First-principles data

* wurtzite gallium phosphide in P6_3mc: sX-LDA theoretical min. direct gap 1.796 eV; vs experiment: GaP (P63mc): band gap = 2.19 eV (nanostructure, film, 10 K, photoluminescence excitation)
* AgFeO2 in I-42d: r²SCAN+rVV10 theoretical min. direct gap 1.075 eV; vs experiment: AgFeO2 (3-layer polytype, R-3m): optical gap = 1.82 eV (powder, diffuse reflectance)
* scheelite-type barium molybdate in I4_1/a, +2.4% uniaxial strain parallel to [100]: r2SCAN low-frequency dielectric constant 10; vs experiment: unstrained BaMoO4 (I41/a): static permittivity = 9.3 (ceramic, microwave frequency)
* NbRh2Cu in P4/mmm: PBEsol electronic density of states near the Fermi level (within about 0.2 eV) 0.246 states/eV per atom, mean carrier speed at the Fermi energy 4.894 10⁵ m/s, G_VRH 109.3 GPa, Hill-averaged Young's modulus 285.7 GPa, elastic stiffness coefficient c11 351.5 GPa, elastic stiffness coefficient c12 169.0 GPa
* In2Al2NP3 in Pmm2, +1.5% uniaxial strain parallel to [010]: PET-OMAD-S (machine-learned potential) E_strain 1.809 meV/atom, tension-positive uniaxial stress 1.844 GPa
* RbMgAgTe2 in I-4m2, +1% uniaxial strain parallel to [001]: SCAN volume per atom 32 Å³/atom
* MgHg2STe2 in P3m1: PBEsol G_VRH 13.92 GPa, Hill-averaged Young's modulus 37.71 GPa, elastic stiffness coefficient c11 67.66 GPa, elastic stiffness coefficient c12 34.68 GPa, elastic stiffness coefficient c13 28.51 GPa, elastic stiffness coefficient c33 68.81 GPa
* KIrS2 in P3m1: GW (G0W0@r²SCAN) theoretical min. direct gap 2.005 eV
* Ba3S2Se in P-3m1, constrained to the Pb3S2Se lattice: LDA theoretical energy band gap 1.1 eV
* paramontroseite vanadium dioxide: HSE12s largest single-site spin moment (m_max) 0.885 μ_B
* AgSiSb in R3m: GW (G0W0@HSE06) theoretical energy band gap 1.1 eV
* Cs5H3F2 in C2/m, (001) biaxial strain, ε = +2.4%: PBEsol low-frequency dielectric constant 11
* La2Ir2Cu in Immm: PET-OMat-S (machine-learned potential) (remark: without LO-TO splitting) highest phonon wavenumber at q = 0 (without LO–TO splitting) 201 cm^-1
* Ba2SH2 in P-3m1, at 3 GPa: PBEsol low-frequency dielectric constant 10
* V8N in Fm-3m: HSE06 theoretical energy band gap 0.0 eV
* K2Pd3Se4 in Fmmm: HISS theoretical energy band gap 1.9 eV